First-principles data

Compound; Space group; System; Theory; Remark; Result; measured
Mg1 O2 Zn1; R-3m, rhombohedral; -; rigid-ion Morse (force field); -; volume 9 Å³/atom; -
W4Nb3; C2/m; -; GGA-PBEsol; -; density of states within about 0.2 eV of the Fermi level 0.492 states/eV per atom; -
Mg3 Te8 Zn5; Pm, monoclinic; -; PET-MAD-S 1.6 (machine-learned potential); -; lowest optical phonon at the zone centre (negative if imaginary) 26.26 cm⁻¹; -
CoGaO3; Cmcm; -; r2SCAN meta-GGA; -; largest spin moment on one atom 2.700 μB; -
Ba1 O6 Sn1 Sr1 Zr1; F-43m, cubic; +2% equibiaxial strain in (001), other strain components zero; GGA-PBE; -; computed smallest direct gap 4.307 eV; -
gallium(II) sulfide; R-3m, rhombohedral; -; PBEsol+D3; -; volume 21 Å³/atom; GaS (P63/mmc): volume 21.57 Å³/atom (diffraction)
LiNO3; R-3c; +1.5% uniaxial strain along [11-20]; GGA-PBEsol; -; "energy relative to the unstrained cell 0.367 meV/atom; uniaxial stress, positive in tension 1.292 GPa"; -
C2 Hf1 N2 W3; Pmm2, orthorhombic; -; GGA-PBEsol; -; volume 11 Å³/atom; -
B2 C2 Hg1 Li1; P-3m1, trigonal; -; GGA-PBE; -; density of states within about 0.2 eV of the Fermi level 0.232 states/eV per atom; -
Hf1 O4 W1; Pc, monoclinic; biaxially strained by -1.5% in the (100) plane; GGA-PBE; -; "longest distance from Hf to its first shell of neighbours 2.581 Å; strain normal to the (100) plane 1.476 %"; -
Mo1 S4 W1; Pmma, orthorhombic; at a pressure of 1 GPa; GFN1-xTB (tight binding); -; hole mass (harmonic mean over directions) 0.780 m_e; -
F1 Mg2 Sc1 Se3; P-6m2, hexagonal; -; GGA-PBEsol; -; hole mass (harmonic mean over directions) 0.497 m_e; -
Mo1 Se2 Te2 Ti1; P-6m2, hexagonal; biaxially strained by -0.8% in the (0001) plane; vdW-DF; -; density of states within about 0.2 eV of the Fermi level 0.535 states/eV per atom; -
InGaScAlSe6; Cm; -; SevenNet-0 (machine-learned potential); -; formation energy -0.8 eV/atom; -
Nb1 O8 Ti2 V1; Immm, orthorhombic; biaxially strained by -1.6% in the (010) plane; PBE+rVV10L; -; magnetic moment 0.2 μB/atom; -
Cd3 Hg1 Se4; Cm, monoclinic; -; HSE06 hybrid DFT; -; computed smallest direct gap 0.808 eV; -
cubic lead titanate; Pm-3m, cubic; -; SevenNet-l3i5+D3(BJ) (machine-learned potential); -; formation energy -2.4 eV/atom; PbTiO3 (P4mm): formation enthalpy -2.476 eV/atom (298 K, Kubaschewski's thermochemical tables)
As1 Ga2 In2 P3; Cm, monoclinic; cell parameters taken from In₂Ga₂P₃Sb; HSE06+D4; -; computed band gap 1.1 eV; -
PbSiGe2; R3m; -; GGA-PBE; -; "density of states within about 0.2 eV of the Fermi level 0.160 states/eV per atom; mean Fermi velocity 6.048 10⁵ m/s"; -
In4 P3 Sb1; P-43m, cubic; biaxially strained by +2.4% in the (001) plane; PET-OMat-S (machine-learned potential); -; "energy relative to the unstrained cell 7.195 meV/atom; mean in-plane stress, positive in tension 1.618 GPa"; -
MnCl2; -; sheet; HSE03; not the ground state; electron affinity 3.3 eV; -
In2CO; P-6m2; -; SevenNet-l3i5 (machine-learned potential); -; "shear modulus (Hill average) 43.50 GPa; Young's modulus (Hill average) 115.6 GPa; elastic constant C11 165.3 GPa; elastic constant C12 107.5 GPa; elastic constant C13 70.61 GPa; elastic constant C33 183.7 GPa"; -
Ga2Al2P3As; Pm; +1.2% biaxial strain in the (100) plane; PBE+D3(BJ); -; "hole mass (harmonic mean over directions) 0.238 m_e; energy relative to the unstrained cell 3.431 meV/atom; mean in-plane stress, positive in tension 2.149 GPa"; -
Ga1 In5 Sb6; C2/m, monoclinic; +2.4% shear deformation between [010] and [001]; r2SCAN meta-GGA; -; "mean distance to the nearest neighbour 2.962 Å; shortest distance from In to its first shell of neighbours 2.993 Å; longest distance from In to its first shell of neighbours 3.098 Å"; -
LiLa2RuO6; P21/c; -; r2SCAN meta-GGA; not the ground state; largest spin moment on one atom 1.581 μB; ordered moment 2.2 μB (powder, for Ru, neutron diffraction)
As1 B6 N5; Cm, monoclinic; -; GFN1-xTB (tight binding); -; volume 11 Å³/atom; -
cubic perovskite lead metastannate; -; -; r2SCAN meta-GGA; -; computed band gap 2.2 eV; PbSnO3 (Fd-3m): band gap 2.8 eV (powder, UV-vis diffuse reflectance)
Ba3 O9 Ta1 Ti2; P4/mmm, tetragonal; +1.12% shear deformation between [100] and [001]; r2SCAN meta-GGA; -; "energy relative to the unstrained cell 0.586 meV/atom; shear stress 1.259 GPa"; -
skutterudite iridium triantimonide; -; uniaxial [111] strain of -2.4%; GGA-PBEsol; -; lowest optical phonon at the zone centre (negative if imaginary) 79.90 cm⁻¹; -
S3 Se1 Ti2; -; ultrathin sheet, uniaxially strained by +2% along a shortest lattice vector, transverse dimensions unchanged; DFT-LDA; -; "energy relative to the unstrained cell 2.963 meV/atom; uniaxial stress, positive in tension 1.689 N/m"; -
anti-NiAs-type niobium nitride; -; biaxially strained by -1% in the (11-20) plane; GGA-PBE; -; "density of states at the Fermi level 0.195 states/eV per atom; mean Fermi velocity 4.749 10⁵ m/s; energy relative to the unstrained cell 4.524 meV/atom; mean in-plane stress, positive in tension -6.680 GPa"; -
Mg1 Pb1 S2; R3m, rhombohedral; -; HSE06@PBE; -; computed band gap 1.9 eV; -